Calculated properties

Crystal, Space group, System, expt., Functional, Remark, Result
Mn5B3O9F, Cm, -, -, PBE+U, -, V/N 11.2 Å³/atom
GaInSb2Te6, -, sheet, -, PBE, doubtful, electron affinity χ 4.58 eV
hcp Sc, P63/mmc, -, volume 24.81 Å³/atom (diffraction), PBE, -, V/N 24.6 Å³/atom
ordered Ge0.1Si0.9, R3m, -, -, PBE, -, direction-averaged hole mass m_h (harmonic mean) 0.208 mₑ
AgFeHf2O6 (silver iron hafnium oxide), R3, -, -, PET-OMat-S (machine-learned potential), -, V/N 12.4 Å³/atom
SnWO5 (tin tungsten oxide), Cc, "uniaxial strain ∥ [010]: -3%, transverse dimensions constant", -, AM05, doubtful, direction-averaged hole mass m_h (harmonic mean) 7.688 mₑ
NbWO4 (niobium tungsten oxide), Cmmm, "uniaxial strain ∥ [100]: +1.5%, transverse dimensions constant", -, PBEsol, -, "near-Fermi-level density of states (DOS, window half-width ≈ 0.2 eV) 0.482 states/eV per atom; strain energy 5.060 meV atom⁻¹; uniaxial stress σ (positive in tension) 9.758 GPa"
MoPI, P-6m2, -, -, rev-vdW-DF2, -, "near-Fermi-level density of states (DOS, window half-width ≈ 0.2 eV) 0.820 states/eV per atom; spin polarisation near the Fermi level 54.51 %; max. atomic spin moment m_s 1.526 Bohr magnetons"